Cs2PdBr4 (space group P4/mmm), Se substituting for Br, 1 in 16
functional: PBEsol
lattice constant a: 7.631 Å
lattice constant c: 4.891 Å
mean distance from the doped site to its nearest neighbour: 2.322 Å
change in volume per atom: -0.204 %

NbWS₂Se₂ (space group Cm, no. 8)
functional: PBE+D3(BJ)
lattice constant a: 12.27 Å
lattice constant b: 3.293 Å
lattice constant c: 5.714 Å
density: 7.266 g/cm³
mean distance to the nearest neighbour: 2.460 Å
β of the conventional cell: 98.97 °

NbCo₂Al (space group P4/mmm, no. 123)
functional: r2SCAN
lattice constant a: 2.774 Å
lattice constant c: 6.525 Å
density: 7.864 g/cm³
mean distance to the nearest neighbour: 2.500 Å
shortest distance between two atoms: 2.445 Å

BiSb₃Se₃Te₃ (space group Cm, no. 8)
functional: PBE+D3(BJ)
lattice constant a: 19.90 Å
lattice constant b: 4.174 Å
lattice constant c: 7.192 Å
density: 6.679 g/cm³
mean distance to the nearest neighbour: 2.889 Å
β of the conventional cell: 96.31 °

W2MoS5Se (space group Cm)
functional: r2SCAN+D3(BJ)
lattice constant a: 12.63 Å
lattice constant b: 3.192 Å
lattice constant c: 9.672 Å
density: 7.058 g/cm³
mean distance to the nearest neighbour: 2.413 Å
β of the conventional cell: 122.0 °

cristobalite-type BPO₄ (space group I4̄, no. 82)
functional: PBE
lattice constant a: 4.439 Å
lattice constant c: 6.711 Å
experiment: a = 4.334 Å (high-cristobalite type)

Zr5CN4 (space group R-3m), Hf substituting for Zr (site 3 of 3), 5% Hf
functional: PBEsol
lattice constant a: 3.237 Å
lattice constant c: 39.61 Å
mean distance from the doped site to its 6 nearest neighbours: 2.282 Å
change in volume per atom: -0.212 %

Mo2SSeTe2 (space group P3m1)
functional: r2SCAN+rVV10
lattice constant a: 3.384 Å
lattice constant c: 13.49 Å

Mg2CdZn3S6 (space group P3m1), Li substituting for Mg (site 2 of 2), 1 in 6
functional: PBE
lattice constant a: 3.938 Å
lattice constant c: 19.55 Å
mean distance from the doped site to its 4 nearest neighbours: 2.401 Å
change in volume per atom: -1.036 %

Nb (space group Im-3m)
functional: LDA
lattice constant a: 3.239 Å
density: 9.079 g/cm³
mean distance to the nearest neighbour: 2.805 Å
shortest distance between two atoms: 2.805 Å
experiment: a = 3.3 Å (body-centred cubic, 300 K, X-ray diffraction), density 8.57 g/cm³ (cubic, 298 K)

SrIn₂, film, in (101̄0) orientation,, ~9 Å thick
functional: PBEsol
lattice constant a: 5.002 Å
lattice constant b: 7.945 Å
mean distance to the nearest neighbour: 3.177 Å
height between the outermost atoms: 7.571 Å

SC16 GaAs (space group Pa-3), Si substituting for As, 1 in 16
functional: LDA
lattice constant a: 6.876 Å
mean distance from the doped site to its 4 nearest neighbours: 2.414 Å
change in volume per atom: -0.638 %